{"compound": "scandium bismuth oxide ScBiO3", "space_group": "R3c, No. 161", "experiment": "ScBiO3 (C2): volume 13.73 Å³/atom (diffraction)", "method": "DFT (PBEsol)", "volume [Å³/atom]": 13.5}
{"compound": "ordered Hf0.25Ti0.75Si", "space_group": "P21/m, No. 11", "method": "DFT (PBEsol)", "volume [Å³/atom]": 15.1}